Crystal & Symmetry & System & measured & Functional & Remark & Bulk elastic modulus [GPa] \\
\hline
MgAgP & P$\bar{6}$2m, hexagonal & - & - & LDA & - & 97 \\
IrNi3Si4 & Pm & - & - & PET-OMat-S (machine-learned potential) & - & 176 \\
YSc2InN4 & I4/mmm & - & - & PET-MAD-S 1.6 (machine-learned potential) & - & 182 \\
CaNaO2 & P4/mmm & - & - & PBEsol & - & 82 \\
TaZr$_2$TiO$_8$ & C2/m, monoclinic & - & - & MACE-MPA-0 (machine-learned potential) & - & 199 \\
orthorhombic calcium bromide & - & - & - & PET-OMAD-S (machine-learned potential) & - & 20 \\
face-centered cubic platinum & - & - & bulk modulus 276.4 GPa (300 K) & LDA & - & 321 \\
Ta$_2$TiCN$_2$ & Amm2, orthorhombic & - & - & PET-MAD-S 1.6 (machine-learned potential) & - & 272 \\
SnPbSi$_6$ & R3m, rhombohedral & - & - & PW91 & - & 65 \\
CdZn$_5$S$_5$Se & P3m1, trigonal & - & - & PBE & - & 63 \\
RuCoPdSi$_6$ & Imm2, orthorhombic & - & - & PET-OMat-S (machine-learned potential) & - & 144 \\
B$_4$P$_2$AsSb & R3m, rhombohedral & - & - & GFN1-xTB (tight binding) & - & 149 \\
Cd$_4$N & Pm$\bar{3}$m, cubic & - & - & PET-OMat-S (machine-learned potential) & - & 58 \\
scandium tantalate (ScTaO$_4$) & P2$_1$, monoclinic & on the lattice of YTaO4 & - & PBEsol & - & 124 \\
CsLiO & Cmcm, orthorhombic & - & - & PBEsol & - & 22 \\
Nb$_2$S$_5$ & I4/mmm, tetragonal & - & - & PBE & - & 56 \\
LiIn$_3$ & Pm$\bar{3}$m, cubic & - & - & PBE & - & 33 \\
TiZrMo$_4$N$_6$ & P3m1, trigonal & - & - & MACE-MPA-0 (machine-learned potential) & - & 325 \\
Ni$_2$SSe & P$\bar{6}$m2, hexagonal & - & - & r²SCAN+rVV10 & - & 140 \\
ScGe2SbTe5 & P3m1 & - & - & rVV10 & - & 42 \\
Ti$_2$MnFe & P4/mmm, tetragonal & - & - & SevenNet-l3i5 (machine-learned potential) & - & 227 \\
Zn$_2$SSe & P3m1, trigonal & - & - & Stillinger-Weber (force field) & - & 84 \\
Cd$_3$ZnTe$_4$ & P$\bar{4}$3m, cubic & - & - & CHGNet 0.3.0 (machine-learned potential) & - & 34 \\
iron (Fe) & Fm$\bar{3}$m, cubic & - & Fe (alpha (bcc), Im-3m): bulk modulus 164 GPa (powder, 298 K, X-ray diffraction in diamond anvil cell) & PBEsol & doubtful & 318 \\
MgGa$_2$S$_2$Se$_2$ & C2, monoclinic & - & - & SevenNet-l3i5 (machine-learned potential) & - & 35 \\
Hf$_3$GeO$_8$ & R$\bar{3}$, rhombohedral & - & - & PET-OMAD-S+D3(BJ) (machine-learned potential) & doubtful & 252 \\
Cs2PbSnF6 & P4/mmm & - & - & SevenNet-0 (machine-learned potential) & - & 41 \\
Y$_2$GeSiO$_7$ & Cm, monoclinic & - & - & SevenNet-l3i5 (machine-learned potential) & - & 129 \\
KF & Fm-3m & - & bulk modulus 30.5 GPa (rocksalt, 293 K) & LDA & - & 44 \\
ScInGa$_2$Se$_6$ & P$\bar{3}$m1, trigonal & - & - & SevenNet-l3i5 (machine-learned potential) & - & 23 \\
YPb$_3$ & Pm$\bar{3}$m, cubic & - & - & r2SCAN & - & 55 \\
BaMoO$_3$ & Pm$\bar{3}$m, cubic & on the lattice of BaPbO3 & - & PBEsol & - & 68 \\